First-principles data

crystal & symmetry & case & expt. & theory & result \\
\hline
6H-Ta$_{2}$Ba$_{4}$O$_{9}$ & P6$_{3}$/m & - & volume 17.83 Å³/atom (diffraction) & r²SCAN & mean atomic volume 17.7 Å³ per atom \\
Li3Cu2Al5S10 & Pna21 & - & - & r2SCAN, without spin-orbit coupling, over all directions & conduction-band effective mass 0.46 m_0 \\
CoScSi & Pnma & - & - & r²SCAN & density 4.92 g/cm3; formation energy ΔE$_{cp}$ relative to the most competing phases 46 meV/atom; atomisation energy per atom 5.21 eV per atom; electronic DOS g(E$_{F}$) 0.51 per eV per atom \\
C$_{8}$O$_{15}$S & P2$_{1}$ & N dopant on an O site & - & the study of a defect (r2SCAN+rVV10, along one configuration coordinate) & RT width of the acceptor PL band 0.44 eV; Huang-Rhys factor of the defect 4.9 \\
Sn$_{6}$Ni$_{7}$Zr$_{6}$ & P$\bar{4}$m2 & - & - & r²SCAN & formation enthalpy -0.68 eV per atom \\
Ho$_{4}$Si$_{3}$B$_{8}$ & P4/mbm & - & - & r²SCAN & bulk modulus B$_{0}$ 121 GPa \\
NiTaB$_{2}$ & I4$_{1}$/amd & - & NiTaB2 (phase not stated): density 10.1 g/cm³ & r²SCAN & density 11.51 g/cm3; formation energy ΔE$_{cp}$ relative to the most competing phases 39 meV/atom; atomisation energy per atom 6.88 eV per atom; electronic DOS g(E$_{F}$) 0.28 per eV per atom \\
SnSe$_{4}$ & I$\bar{4}$2d & - & - & r2SCAN+rVV10 & density 5.01 g/cm3; formation energy ΔE$_{cp}$ relative to the most competing phases 115 meV/atom; atomisation energy per atom 3.01 eV per atom \\
Be$_{5}$Ca & P6/mmm & - & - & PBEsol & formation enthalpy 0.10 eV per atom \\
NbCaO$_{3}$ & P$\bar{1}$ & - & - & r²SCAN & mean atomic volume 13.0 Å³ per atom \\
Heusler GaFeCo$_{2}$ & - & - & - & r²SCAN & density 8.88 g/cm3; formation energy ΔE$_{cp}$ relative to the most competing phases -14 meV/atom; atomisation energy per atom 4.48 eV per atom; electronic DOS g(E$_{F}$) 0.34 per eV per atom \\
Zn$_{15}$PbSr$_{8}$O$_{24}$ & Pmm2 & - & - & HSE06 & formation enthalpy -1.84 eV per atom \\
PbZnB$_{2}$O$_{6}$ & P2$_{1}$/c & - & - & r2SCAN+rVV10 & formation enthalpy -1.96 eV per atom \\
Pt2In3 & P-3m1 & - & - & r²SCAN & density 12.08 g/cm3; formation energy ΔE$_{cp}$ relative to the most competing phases 41 meV/atom; atomisation energy per atom 4.29 eV per atom; electronic DOS g(E$_{F}$) 0.28 per eV per atom \\
CsSi21As3 & Cmmm & no spin & - & r²SCAN & mean atomic volume 22.4 Å³ per atom \\
cassiterite (tin(IV) oxide) & - & - & band gap 3.5 eV (n-type electrode), density 6.95 g/cm³ (298 K) & HSE06 & theoretical minimum direct band gap 2.93 eV; density 6.94 g/cm3 \\
RhGa$_{3}$O$_{6}$ (1 0 0) surface & P2$_{1}$/c & - & - & r²SCAN & ΔE$_{ads}$(H$_{2}$O) at a metal/metalloid cation site -1.26 eV; ΔE$_{ads}$(NH$_{3}$) at a metal/metalloid cation site -1.79 eV; adsorption energy difference (H$_{2}$O minus NH$_{3}$) at a metal or metalloid cation site 0.53 eV \\
CuN$_{2}$AsF$_{6}$ & P2$_{1}$2$_{1}$2$_{1}$ & - & - & r²SCAN & formation enthalpy -1.65 eV per atom \\
AlHf$_{7}$Ge$_{15}$O$_{48}$As & P1 & - & - & r²SCAN & formation enthalpy -2.36 eV per atom \\
OsTi$_{2}$ (1 0 5) surface & I4/mmm & - & - & r²SCAN & γ$_{surf}$ 2.46 J/m^2 \\
V$_{3}$Sr$_{5}$O$_{13}$ & P6$_{3}$/m & - & - & r2SCAN+U & density 4.06 g/cm3; formation energy ΔE$_{cp}$ relative to the most competing phases 20 meV/atom \\
SnSiF$_{6}$ & C2/c & - & - & r2SCAN+rVV10 & modulus of rigidity 24 GPa; modulus of elasticity 59 GPa \\
Al$_{6}$IrNi$_{6}$Si$_{2}$ & R3m & - & - & r²SCAN & total magnetic moment per atom 0.00 μB per atom \\
Co$_{3}$Ge$_{5}$Sb$_{2}$O$_{20}$ & Cmm2 & - & - & r2SCAN+U & total magnetic moment per atom 0.00 μB per atom \\